the study of a defect (r²SCAN+rVV10, against HSE06's band edges) predicts that arsenic substituting for selenium in ordered RaTe0.5Se0.5 in R-3m has a defect formation energy at mid-gap under the most favorable growth conditions of 0.68 eV.
hybrid DFT (HSE06) gives CsF7In2 in Cmmm a computed lowest direct bandgap of 6.08 eV.
an estimate of Eu²⁺'s light (r²SCAN+U ΔSCF and a learned potential's force constants) predicts that C3CaK4N6 in R-3m has an estimated Stokes shift of the Eu²⁺ emission of 0.25 eV and an est. emission FWHM (Eu²⁺, 300 K) of 209 meV.
DFT (r2SCAN) predicts that AlN: AlN with 1 Sc and 2 H added, and 1 Al removed, in charge state +2, structure cb8990 has a net change in energy since the start of -0.51 eV.
DFT (PBEsol) gives LaPdGe in I41md a volume per atom of 22 Å³ per atom.
DFT (r2SCAN) predicts that Mg2Pt2SiSn in Pmc2_1 has a calculated density of 9.10 g/cc, an energy relative to competing phases of 75 meV per atom, a cohesive energy of 4.47 eV/atom and a density of states at the Fermi level of 0.30 per eV per atom.
r²SCAN+rVV10 predicts that CdI4Pb in C2/m has a total magnetic moment per atom of 0.0 μB/atom.
r²SCAN+rVV10 predicts that the (001) surface of Y3H5Se in P4/nmm has a γ_surf of 0.3 J/m2.